Q: What does SevenNet-0 (machine-learned potential) give for Ni2CoInBi (P3m1) (remark: doubtful: it relaxed to a cell whose proportions differ from the given one's by over 8%)?
A: The C44 is 15.97 GPa, the Poisson's ratio from the Hill-averaged bulk and shear moduli is 0.395, the polycrystalline longitudinal elastic wave velocity vl is 3.305 km s⁻¹, the polycrystalline transverse sound velocity is 1.375 km s⁻¹ and the ΘD (elastic) is 175.2 K.

Q: What does r2SCAN meta-GGA give for titanium orthosilicate (TiSiO4) (F-43m) (cell parameters taken from GeSiO4)?
A: The average nearest-neighbor distance ⟨dNN⟩ is 1.602 Å and the average distance from the Ti site to its 4 nearest neighbors is 1.745 Å.

Q: What does SevenNet-l3i5 (machine-learned potential) give for LuGa2AlO6 (R3) (remark: without LO-TO splitting)?
A: The highest Γ-point phonon frequency is 647 1/cm.

Task: estimate the DFT (PBE) result for B2NAs (P3m1).
Answer: volume per atom 10 Å3/atom

When NbN (Fm-3m) is measured, the volume is 10.50 Å³/atom (diffraction).
Q: What does DFT (PBE) give for cubic niobium(III) nitride?
A: The volume per atom is 11 Å3/atom.

Task: estimate the MACE-MPA-0 (machine-learned potential) result for RuIr (P3m1).
Answer: volume per atom 14 Å3/atom

Task: estimate the AM05 result for Pd3Si2 (P-6m2).
Answer: calculated energy gap 0.0 eV

Experimentally, Li3PO4 (Pmn21) has a = 6.115, b = 5.234, c = 4.845 Å (on the paper's own axes) and a density of 2.478 g/cm³ (lithiophosphate).
Task: estimate the DFT (PBE) result for beta-Li3PO4 (Pmn21).
Answer: unit cell dimension a 6.148 Å, b 5.275 Å, lattice parameter c 4.898 Å, ρ 2.421 g/cm³, average nearest-neighbor distance ⟨dNN⟩ 1.704 Å and min. P–1NN distance 1.558 Å

In experiments on unstrained HfO2 (Pbca), the volume is 11.04 Å³/atom (diffraction).
Q: What does CHGNet 0.3.0 (machine-learned potential) give for orthorhombic-I HfO2 (Pbca) (+1.6% biaxial strain in the (001) plane)?
A: The volume per atom is 12 Å3/atom.

Task: estimate the SevenNet-0 (machine-learned potential) result for PX-phase lead titanium oxide ((110)-plane biaxial strain: +2%).
Answer: strain-induced change in total energy 4.610 meV per atom and average in-plane stress (tensile positive) 2.316 GPa

Task: estimate the r2SCAN meta-GGA result for Sn2BiTaO6 (P4/mmm).
Answer: formation enthalpy -1.4 eV/atom

Q: What does PBE+U give for LaAlMnO5 (P31)?
A: The largest on-site spin moment is 3.030 μB.

Q: What does DFT (PBEsol) give for ZrTi3Si3Ge (Pm)?
A: The formation enthalpy is -0.8 eV/atom.

Q: What does PET-OMAD-S (machine-learned potential) give for ordered Hf0.5Zr0.5O2 (Pban)?
A: The volume per atom is 11 Å3/atom.

Q: What does PET-OMat-S (machine-learned potential) give for NiRu (P4/mmm)?
A: The formation enthalpy is 0.2 eV/atom.

Task: estimate the DFT (PBEsol) result for ScInAl2O6 (R3) ((0001)-plane biaxial strain: -3%).
Answer: strain-induced change in total energy 28.52 meV per atom and average in-plane stress (tensile positive) -15.44 GPa

Task: estimate the Stillinger-Weber (force field) result for Cd5Hg5S2Se8 (Cm).
Answer: Hill-averaged shear modulus GH 25.84 GPa and aggregate Young's modulus Y (VRH) 66.98 GPa

Q: What does PET-OMat-S (machine-learned potential) give for NiCu3 (Cmmm) ((100)-plane biaxial strain: -1.2%)?
A: The volume per atom is 11 Å3/atom.

Q: What does WC give for orthorhombic chromium monoboride (under uniaxial strain of +2% in the [010] direction)?
A: The density of electronic states g(E) within roughly 0.2 eV on either side of the Fermi level is 0.681 states/eV per atom and the Fermi-surface average of vF is 3.350 10⁵ m/s.

Experimentally, NiAs (P63/mmc) has a melting point of 1241 K.
Q: What does DFT (PBEsol) give for nickeline (NiAs) (P63/mmc)?
A: The density of electronic states g(E) within roughly 0.2 eV on either side of the Fermi level is 0.549 states/eV per atom, the Fermi-surface average of vF is 5.812 10⁵ m/s and the Tm is 1182 K.

Q: What does DFT (PBE) give for ordered In0.5Al0.5N (P3m1) (cell parameters taken from GaAlN2)?
A: The lowest q = 0 optical phonon frequency ν_opt (minus sign if imaginary) is 24.84 1/cm.

Task: estimate the PBE+D3(BJ) result for Al4Se3S (P3m1).
Answer: electron band mass 0.48 m₀

Q: What does r2SCAN meta-GGA give for TaMoSe4 (P-6m2) (+2.4% biaxial strain in the (0001) plane)?
A: The density of electronic states g(E) within roughly 0.2 eV on either side of the Fermi level is 0.420 states/eV per atom.

Task: estimate the SevenNet-l3i5 (machine-learned potential) result for SnSiO4 (C2221).
Answer: Hill-averaged shear modulus GH 15.95 GPa, aggregate Young's modulus Y (VRH) 29.33 GPa and maximum zone-centre vibrational frequency of the computational cell 997.1 1/cm

In experiments on unstrained PbFe0.5Nb0.5O3 (alloy, rhombohedral perovskite, R3), the ordered moment is 0.8 μB (polycrystal, for Fe, 77 K, neutron diffraction).
Q: What does revTPSS give for Pb2FeNbO6 (P4/mmm) (under uniaxial strain of +1.6% in the [001] direction)?
A: The density of electronic states g(E) within roughly 0.2 eV on either side of the Fermi level is 0.265 states/eV per atom, the spin polarization near the Fermi level is -43.23 % and the largest on-site spin moment is 3.455 μB.

Q: What does DFT-LDA give for AgCuAl3 (P2/m) (+0.5% uniaxial strain along [100])?
A: The density of electronic states g(E) within roughly 0.2 eV on either side of the Fermi level is 0.271 states/eV per atom.

Task: estimate the MEAM (force field) result for NiAl2 (P-3m1) ((0001)-plane biaxial strain: +0.5%).
Answer: lowest q = 0 optical phonon frequency ν_opt (minus sign if imaginary) 207.8 1/cm

Task: estimate the MACE-MPA-0 (machine-learned potential) result for MnFe6Ni (P4/mmm) (remark: without LO-TO splitting).
Answer: highest Γ-point phonon frequency 262 1/cm

Q: What does SevenNet-l3i5 (machine-learned potential) give for lanthanum gallium oxide (LaGaO3) (Imma)?
A: The relative total energy (R-3c phase taken as zero) is -0.39 meV per atom.

Task: estimate the DFT (PBEsol) result for ordered Si0.625Ge0.375 (P-43m) (at 2 GPa) (remark: without LO-TO splitting).
Answer: highest Γ-point phonon frequency 479 1/cm

Q: What does DFT (PBEsol) give for GeSi5N8 (Pm) (remark: doubtful: it includes the strain energy of another functional's geometry)?
A: The formation enthalpy is -1.0 eV/atom.

Task: estimate the DFT (PBEsol) result for IrRhCu6 (P-6m2) (+0.8% biaxial strain in the (0001) plane).
Answer: unit cell dimension a 5.207 Å, lattice parameter c 4.155 Å, ρ 11.51 g/cm³, average nearest-neighbor distance ⟨dNN⟩ 2.559 Å, min. Cu–1NN distance 2.554 Å and d_max from Cu to its first coordination shell 2.642 Å